Simulation summary

Formula & Space group & System & Functional & Remark & Volume per atom [Å3/atom] & measured \\
\hline
ZnGeSb & P-3m1 & - & DFT (r2SCAN) & - & 26.9 & - \\
Sc3ZnS & Cmcm & - & MACE-MPA-0 (machine-learned potential) & - & 20.3 & - \\
Cu2Al2Rh & P4/m & (001) plane strained biaxially by -0.5% & PET-MAD-S 1.6 (machine-learned potential) & doubtful: it relaxed to a cell whose proportions differ from the given one's by over 8% & 12.7 & - \\
BePbSTe & R3m & 0.5 GPa & MACE-MPA-0 (machine-learned potential) & - & 24.3 & - \\
Bi4As2Se3 & P-3m1 & uniaxial [1-100] strain of -0.75% & HSE06+D3 & - & 27.8 & - \\
Cu2MnTeO6 & R3 & - & MACE-MPA-0 (machine-learned potential) & - & 11.4 & - \\
AlGa4BAs6 & P3m1 & (11-20) plane strained biaxially by +1% & GFN1-xTB (tight binding) & - & 22.0 & - \\
Fe3Co & Immm & - & EAM (force field) & - & 11.5 & - \\
Ta2AlYO8 & I-4 & - & DFT (r2SCAN) & - & 10.8 & - \\
AuNi2Fe & R-3m & (0001) plane strained biaxially by +1.5% & CHGNet 0.3.0 (machine-learned potential) & - & 13.5 & - \\
Ni2B3 & P63/mmc & - & MS-B86bl & - & 8.3 & - \\
stannite Cu2ZnGeSe4 & I-42m & - & DFT (r2SCAN) & - & 21.8 & volume 21.73 Å³/atom (diffraction) \\
In2Sr6O & Fm-3m & uniaxial [111] strain of -0.5% & DFT (r2SCAN) & - & 33.7 & - \\
α-TeO2 & P4_12_12 & uniaxial [001] strain of +1% & DFT-LDA & - & 13.8 & unstrained TeO2 (P41212): volume 14.70 Å³/atom (diffraction) \\
SrIr4P3 & P4/mmm & - & DFT (PBEsol) & - & 16.6 & - \\
TaAs & I41md & +1% uniaxial strain along [100] & PET-OMat-S (machine-learned potential) & - & 17.7 & - \\
AlNb3N2 & P6_3/mmc & (0001) plane strained biaxially by -2% & hybrid DFT (HSE06) & - & 12.8 & - \\
CdSrRb2Sb2 & P-4m2 & - & PET-OMAD-S (machine-learned potential) & - & 37.5 & - \\
CoAuO2 & P6_3/mmc & uniaxial [0001] strain of -2.25% & PET-OMat-S (machine-learned potential) & - & 11.1 & - \\
Zr2PbBaO6 & Amm2 & - & DFT (PBEsol) & - & 14.6 & - \\
Mn2GeSe4 & I-42m & uniaxial [001] strain of -0.8% & MACE-MPA-0 (machine-learned potential) & - & 26.4 & unstrained Mn2GeSe4 (Pnma): volume 23.35 Å³/atom (diffraction) \\
TaRbP2O8 & C2/m & uniaxial [001] strain of +0.5% & DFT (PBEsol) & - & 16.1 & - \\
Al3CuCo3W & P4mm & - & MACE-MPA-0 (machine-learned potential) & - & 12.7 & - \\
CdAg2SiSe2Te2 & Fmm2 & - & DFT (PBEsol) & - & 27.7 & - \\